Simulation summary

According to mTASK, a 2D sheet of PtS$_{6}$SnTi (No. 146) (1 layer) (remark: doubtful) has an ionisation energy of 6.83 eV.
According to r²SCAN+rVV10, a (11$\bar{2}$0) slab of Al$_{2}$CoTi (No. 166) (8.3 Å film) has a density of states within about 0.2 eV of the Fermi energy of 0.702 states/eV per atom, a spin polarization P close to the Fermi level of -10.10 % and a largest local spin magnetic moment μ$_{spin}$ of 1.584 μB.
According to PBEsol+DMFT, a neutral chromium vacancy in CrPPd$_{5}$ (No. 123) (28-atom cell) has a maximum PM-phase persistent d-shell moment of 4.198 μB and a maximum instantaneous local moment of a d shell of 4.310 μB.
According to r²SCAN, a tantalum substitutional on niobium (next to 3 Hf, 3 Mo and 6 Nb) in C$_{4}$Hf$_{3}$Mo$_{3}$Nb$_{2}$ (No. 156) (16.7% Ta) has an a of 3.130 Å, a unit-cell parameter c of 19.96 Å, an average distance from the dopant site to its 12 nearest neighbors of 3.090 Å and an atomic volume change ΔΩ/Ω$_{0}$ of -0.073 %.
According to HSE06, ordered Si$_{0.75}$Ge$_{0.25}$C (No. 8) has an average distance d$_{avg}$ from Si to the 4 nearest atoms of 1.892 Å and an average distance d$_{avg}$ from Ge to the 4 nearest atoms of 1.950 Å.
According to LDA, a (110) slab of Cu$_{2}$S$_{3}$Si (No. 36) (16.3 Å film) (remark: doubtful: it includes the strain energy of another functional's geometry) has a surface energy σ of 0.59 J m⁻².
According to r²SCAN+SOC, ordered TaPtAl$_{0.75}$In$_{0.25}$ (No. 215) has a conduction-band effective mass of 0.23 m_e.
At the r²SCAN+D3(BJ) level, HfZr2NbTe8 (P-1) shows a density of states within about 0.4 eV of the Fermi energy of 0.414 states/eV per atom.
According to HSE06, Au$_{3}$Ni$_{4}$ (No. 139) (remark: doubtful: the cells may be in different spin or electronic states, so their differences needn't come from the stated change) has a net magnetization of 0.43 μB/atom.
At the r²SCAN+rVV10 level, a selenium substitutional on silver (site 2 of 2) in silver thioarsenate (Ag$_{3}$AsS$_{4}$) (No. 31) (1 in 12) shows a net spin magnetic moment per cell of 1 μB and a largest local spin magnetic moment μ$_{spin}$ of 0.275 μB.
According to r²SCAN, NiRhF6 (R-3) (remark: doubtful) has a calculated maximum bandgap in the neighbourhood of the Fermi energy of 1.752 eV.
According to PBEsol, a (010) slab of FFrO$_{2}$Se (No. 11) (16.5 Å film) (remark: doubtful: the cell isn't fully relaxed) has a surface energy σ of 0.18 J m⁻².
At the MS0 level, Se$_{2}$Sn$_{6}$Te$_{3}$ (No. 12) (remark: doubtful: it includes the strain energy of another functional's geometry) shows a mixing enthalpy with respect to C2/m Sn$_{6}$Se$_{5}$ and C2/m Sn$_{6}$Te$_{5}$ of -8.381 meV atom⁻¹.
At the r²SCAN+SOC level, the (11-20) surface of BaPdP (P63/mmc) (8.3 Å film) shows a WF of 3.09 eV.
According to rigid-ion Morse (force field), a (001) slab of orthorhombic barium metasilicate (6.2 Å film) has a surface energy σ of 0.53 J m⁻².
According to r²SCAN, lead hafnate (PbHfO$_{3}$) (No. 148) has an atomic volume of 17.4 Å³ per atom. In experiments on PbHfO3 (Pbam), the volume is 14.12 Å³/atom (diffraction).
At the HSE06 level, the (110) surface of ZrTiO4 (I41md) (9.4 Å film) shows an ionisation energy of 8.49 eV.
At the rev-vdW-DF2 level, rhombohedral CrCl3 (R-3) shows a conduction-band effective mass of 2.53 m_e.
According to r²SCAN-L, Cd2TaNbO7 (Cm) (remark: doubtful: it includes the strain energy of another functional's geometry) has a formation energy per atom of -2.33 eV per atom.
According to HSE06, a neutral Se-on-S antisite (site 1 of 2) in MnGa2S2Se2 (P1) (35-atom cell, from the pure elements) has a formation energy E$_{f}$ of 0.20 eV.
At the mBEEF level, a neutral P vacancy (site 2 of 4) in InAlPSb (Cm) (32-atom cell, from the pure elements) (remark: doubtful: it includes the strain energy of another functional's geometry) shows a formation energy E$_{f}$ of 3.63 eV.
At the r²SCAN+SOC level, a (010) slab of Lu$_{2}$Pt (No. 62) (9.2 Å film) (remark: doubtful: it includes the strain energy of another functional's geometry) shows a surface energy σ of 1.28 J m⁻².
At the r²SCAN+D3(BJ) level, OTi$_{6}$ (No. 163) shows a density of states within about 0.4 eV of the Fermi energy of 0.723 states/eV per atom.
According to r²SCAN, Co substituting for Hg in Cu2HgSiS4 (Pmn21) (1 in 4) has a net spin magnetic moment per cell of 3 μB and a largest local spin magnetic moment μ$_{spin}$ of 2.360 μB.